With r²SCAN, we obtain for W4ReMo3Sn4 [Amm2, orthorhombic] (ε_biax = +1.5% in the (100) plane) a volume of 19 Å^3/atom.

With PET-MAD-S 1.6 (machine-learned potential), we obtain for Na2Hg2CaBi2 [R-3m, rhombohedral] a volume of 30 Å^3/atom.

Calculations on Cd3Zn5S6Te2 [P3m1, trigonal] (ε_biax = -1.6% in the (0001) plane) with PBEsol yield a volume of 23 Å^3/atom.

With r²SCAN, we obtain for PbZn3SSe3 [Pmm2, orthorhombic] (uniaxial [010] strain of +1.5%) a volume of 25 Å^3/atom.

Calculations on Ga4AlAsP4 [Imm2] with r²SCAN yield a volume of 21 Å^3/atom.

Calculations on Ag2SiS3 [P21/c, monoclinic] (ε_biax = +3% in the (001) plane) with PBEsol yield a volume of 21 Å^3/atom.

Calculations on PbGe3 [R3m] with PBEsol yield a volume of 27 Å^3/atom.

With PET-OMat-S (machine-learned potential), we obtain for monoclinic Ga2S3 [Cc] (+1.2% biaxial strain in the (001) plane) a volume of 23 Å^3/atom. In experiments on unstrained Ga2S3 (Cc), the volume is 21.34 Å³/atom (294 K, diffraction).

With r²SCAN+D3(BJ), we obtain for I [I4/mmm] (at 6 GPa) a volume of 32 Å^3/atom. When I (Cmce) at ambient pressure is measured, the volume is 41.15 Å³/atom (100 K, diffraction).

With r²SCAN+D3(BJ), we obtain for C7H10N2O2 [P-1, triclinic] (remark: doubtful: two programs disagree under rVV10) a volume of 8 Å^3/atom. Measurements on it find a volume of 8.66 Å³/atom (150 K, diffraction).

Calculations on Ti4GaS8 [F-43m, cubic] with HSE06 yield a volume of 19 Å^3/atom.

With MACE-MPA-0 (machine-learned potential), we obtain for AlZnSbO [P4/nmm, tetragonal] a volume of 17 Å^3/atom.

Calculations on NaAgCdSeS [P3m1, trigonal] (uniaxial [1-100] strain of -1.5%) with vdW-DF2 yield a volume of 26 Å^3/atom.

Calculations on Hf4Co2Cu [R-3m] with r²SCAN (remark: doubtful) yield a volume of 17 Å^3/atom.

Calculations on InBN2 [C2/m, monoclinic] with rev-vdW-DF2 yield a volume of 11 Å^3/atom.

With GFN1-xTB (tight binding), we obtain for InAl5P6 [C222, orthorhombic] (ε_biax = -1.5% in the (001) plane) a volume of 22 Å^3/atom.